First-principles data

## monoclinic Ir-Rh-Co compound IrRhCo2 [Cm, #8], uniaxial [010] strain of -1%
optB88-vdW results
density of states N(E) averaged over approximately EF ± 0.2 eV: 1.461 states/eV per atom
average band velocity magnitude at EF: 3.121 10⁵ m/s
degree of spin polarisation around EF: -2.07 %
maximum local spin moment: 1.012 μB

## wurtzite AlSb, (0001) biaxial strain, ε∥ = +2.4%, ε⊥ = 0
HSE06@PBE results
computed lowest direct band-gap energy E_dir: 1.252 eV
experiment: unstrained AlSb (F-43m): smallest direct gap 2.3 eV (300 K)

## CrMnAs2 [Pnnm]
SevenNet-l3i5 (machine-learned potential) results
remark: without LO-TO splitting
highest optical phonon frequency at Γ: 230 cm⁻¹

## monoclinic Hg2Pb2SSe3 [Pm, #6], at the lattice parameters of Pb2Cd2SSe3
B3PW91 results
computed Eg: 0.00 eV

## rhombohedral lanthanum lead hafnium oxide (La2PbHfO6) [R-3, #148]
SevenNet-0 (machine-learned potential) results
remark: without LO-TO splitting
highest optical phonon frequency at Γ: 621 cm⁻¹

## Sn3Se5S, 2D form, +1% in-plane biaxial strain
SevenNet-l3i5 (machine-learned potential) results
E_strain: 1.542 meV/atom
mean in-plane 2D stress (positive = tensile): 0.559 N/m

## trigonal Pd3Co5SiGe3 [P3m1, #156], at the lattice parameters of Co5Ni3SiGe3
PBE results
density of states N(E) averaged over approximately EF ± 0.4 eV: 0.679 states/eV per atom
degree of spin polarisation around EF: -12.19 %
maximum local spin moment: 0.484 μB

## monoclinic CoGe
PBE results
lattice parameter a: 11.71 angstrom
unit cell dimension b: 3.759 angstrom
c lattice constant: 4.929 angstrom
density: 8.161 g/cm^3
⟨dNN⟩: 2.397 angstrom
lattice parameter β (conventional cell): 99.36 °
experiment: a = 11.65, b = 3.807, c = 4.945 Å (on the paper's own axes), density 8.24 g/cm³ (Ni3Sn4 type, pycnometric)

## cubic strontium magnesium germanide (SrMgGe) [F-43m, #216]
PBEsol results
computed Eg: 0.81 eV

## β-NaFeO2-type MgSiN2, (010) plane strained biaxially by +1%
r2SCAN results
hole effective mass (harmonic mean over directions): 1.433 m_0
E_strain: 2.012 meV/atom
direction-averaged in-plane stress σip (positive for tension): 3.054 GPa

## hexagonal CO2 [P6222, #180]
MS2 results
remark: doubtful: it includes the strain energy of another functional's geometry
heat of formation: -0.55 eV atom⁻¹

## cubic iridium silicide (Ir3Si) [Pm-3m, #221], at the lattice parameters of Ni3Si
r2SCAN results
remark: without LO-TO splitting
highest optical phonon frequency at Γ: 439 cm⁻¹

## monoclinic vanadium aluminum oxide (VAl3O6) [Pc, #7]
r2SCAN results
maximum local spin moment: 1.850 μB

## orthorhombic platinum nickel silicide (PtNiSi2) [Pmn21, #31], uniaxial [100] strain of +2%
PBEsol results
lattice parameter a: 3.567 angstrom
unit cell dimension b: 5.295 angstrom
c lattice constant: 5.718 angstrom
density: 9.531 g/cm^3
⟨dNN⟩: 2.349 angstrom
shortest Ni–neighbor distance in the first coordination shell: 2.356 angstrom

## rhombohedral Hf-Pt-Ni-Sn compound Hf2PtNiSn2 [R3m, #160], (0001) plane strained biaxially by +1.5%
MACE-MPA-0 (machine-learned potential) results
average volume per atom: 20.7 A^3/atom

## orthorhombic cesium aluminum manganese oxide (CsAlMnO4) [Imm2, #44]
PBE+U results
average volume per atom: 18.7 A^3/atom

## ZrSnS4 [P2/m], at 4 GPa
LDA results
density of states N(E) averaged over approximately EF ± 0.2 eV: 0.113 states/eV per atom

## trigonal magnesium cadmium tin oxide (MgCd2SnO4) [P3m1, #156]
MACE-MPA-0 (machine-learned potential) results
average volume per atom: 16.0 A^3/atom

## trigonal Al2NP [P-3m1, #164]
vdW-DF-cx results
density of states N(E) averaged over approximately EF ± 0.2 eV: 0.298 states/eV per atom
average band velocity magnitude at EF: 9.811 10⁵ m/s

## 8H-ZnS, +4.5% strain along the [0001] axis, no transverse cell relaxation
PET-OMAD-S (machine-learned potential) results
E_strain: 16.30 meV/atom
uniaxial stress (tension positive): 5.886 GPa

## trigonal platinum mercury selenide (Pt2HgSe3) [P-3m1, #164]
HSEsol results
computed Eg: 0.00 eV

## hexagonal Fe-Co compound FeCo9 [P-6m2, #187], uniaxial [1-100] strain of +3%
PBE results
net spin moment: 1.68 μB/atom

## rhombohedral copper manganese oxide (CuMn4O8) [R-3m, #166], at the lattice parameters of LiMn4O8
PBEsol results
⟨dNN⟩: 1.924 angstrom
average distance from the Cu site to its 6 nearest neighbors: 2.160 angstrom

## trigonal ordered Ge1.5Si0.5C [P3m1, #156]
PBEsol results
heat of formation: 1.27 eV atom⁻¹